Simulation summary

Cu2HgSiSTe2Se in Cm (+2.4% shear strain between [001] and [010]) was studied in GGA-PBEsol (remark: without LO-TO splitting), where its highest-frequency Γ mode without LO–TO splitting equals 440 cm-1. Mn₂FeGa in P4/mmm was studied in r²SCAN (remark: doubtful: it relaxed to a cell whose proportions differ from the given one's by over 8%; without LO-TO splitting), where its highest-frequency Γ mode without LO–TO splitting equals 267 cm-1. Within r²SCAN, Cu2ZnGeTe4 in I-42m (+1.5% uniaxial strain along [100], other dimensions held) (remark: without LO-TO splitting) is found to have a highest-frequency Γ mode without LO–TO splitting of 218 cm-1. InGaAsBi in P-4m2 (on the lattice of InGaAsSb) was studied in GGA-PBEsol (remark: without LO-TO splitting), where its highest-frequency Γ mode without LO–TO splitting equals 231 cm-1. Within r²SCAN, WGa₂ in R3̄m (remark: without LO-TO splitting) is found to have a highest-frequency Γ mode without LO–TO splitting of 331 cm-1. Within GGA-PBEsol, copper gallium sulfide (CuGaS₂) in P4̄m2 (using the CuGaSe₂ cell parameters) (remark: without LO-TO splitting) is found to have a highest-frequency Γ mode without LO–TO splitting of 270 cm-1. In the lab, unstrained CuGaS2 (chalcopyrite, I-42d) shows a highest zone-centre phonon of 372 cm⁻¹ (Raman spectroscopy). ZnRh₂In in Fm3̄m (using the LiRh₂In cell parameters) was studied in CHGNet 0.3.0 (machine-learned potential) (remark: without LO-TO splitting), where its highest-frequency Γ mode without LO–TO splitting equals 135 cm-1. Ba₂Ag₅SbSe₅S in Cm was studied in r²SCAN (remark: without LO-TO splitting), where its highest-frequency Γ mode without LO–TO splitting equals 231 cm-1.